Calculated properties

Compound  Space group  System  Theory  Remark  Result  experiment
LiVTe$_2$  P6$_3$/mmc  -  DFT (PBEsol)  doubtful  mean high-frequency relative permittivity 20.21; static refractive index n(0) averaged over directions 4.496  -
SiO2  I-42d  +3% uniaxial strain along [110]  HSE06 hybrid DFT  -  calculated minimum direct energy gap 7.447 eV  unstrained SiO2 (P42/mnm): optical gap = 8.75 eV (single crystal, 290 K, optical absorption threshold)